Simulation summary

[PBEsol] Ga4Al2PSb3As2 in P1: volume = 25.1 Å³ per atom
[Stillinger-Weber (force field)] CdHgSe2 in Cm: volume = 27.9 Å³ per atom
[PBEsol] Co5NiIn2 in I4/mmm: volume = 12.6 Å³ per atom
[r2SCAN] Ca2CdSi in Fm-3m: volume = 25.0 Å³ per atom
[r2SCAN] La2Sb in I4/mmm: volume = 33.0 Å³ per atom [measured: volume 32.32 Å³/atom (diffraction)]
[SevenNet-l3i5 (machine-learned potential)] SrYAu2Zn2 in C2/m: volume = 23.5 Å³ per atom
[r2SCAN+D3(BJ)] HfSnS2Te2 in P2/m: volume = 27.5 Å³ per atom
[r2SCAN+rVV10] Ge2SeTe in Pmc21: volume = 26.2 Å³ per atom
[r2SCAN] Ba2AgAu4Sb3 in P-4m2: volume = 26.0 Å³ per atom
[PET-OMat-S (machine-learned potential)] PdGeS in Pca21: volume = 17.6 Å³ per atom
[PBEsol] Al3Sc6In2GaN12 in P-1: volume = 10.6 Å³ per atom
[PBEsol] MgCd2Hg2S5 in I-4m2: volume = 24.5 Å³ per atom
[PBEsol] Au4InPbSb2 in Fmmm: volume = 23.0 Å³ per atom
[r2SCAN] Ni2GeSi in P21/m: volume = 12.6 Å³ per atom
[PET-OMat-S+D3(BJ) (machine-learned potential)] SrCa3S2Cl4 in Pm: volume = 26.2 Å³ per atom
[r2SCAN] LuAlHF5 in I4mm: volume = 14.9 Å³ per atom
[PET-OMAD-S (machine-learned potential)] ZnO in Pnma: volume = 12.1 Å³ per atom [measured: ZnO (P63mc): volume 11.90 Å³/atom (293 K, diffraction)]
[HSE06] Ti2PtSi2 in P4/mbm: volume = 14.5 Å³ per atom
[rVV10] ZrPtSSe3 in Pm: volume = 23.1 Å³ per atom
[HSE06+D3] Ga2Te5 in Cmc21: volume = 32.7 Å³ per atom
[r2SCAN+D3(BJ)] Al2Se2S3 in C2/m: volume = 22.5 Å³ per atom
[PET-OMat-S (machine-learned potential)] SnGeSi4 in I-4m2: volume = 23.2 Å³ per atom
[r2SCAN] Ti2NSb in P63/mmc: volume = 14.5 Å³ per atom
[r2SCAN] Zr2HfPdSi4 in Pm: volume = 17.2 Å³ per atom
[r2SCAN] Ta3Ir2PdGaAl2 in Amm2: volume = 15.6 Å³ per atom
[EAM (force field)] Ni4Co8PdPt3 in P3m1: volume = 12.1 Å³ per atom
[MACE-MPA-0 (machine-learned potential)] TiCoPt2Al2 in Pm: volume = 14.3 Å³ per atom
[EAM (force field)] MgPt4Pd4 in I4/mmm: volume = 15.2 Å³ per atom
[r2SCAN] V4Co4Ni in I4/mmm: volume = 11.3 Å³ per atom
[r2SCAN] Sr4BiBr5 in C2/m: volume = 39.2 Å³ per atom
[PBEsol] Bi2Sb2Te3 in R-3m: volume = 32.3 Å³ per atom
[AM05] ScU3Co6Ge2 in P3m1: volume = 13.8 Å³ per atom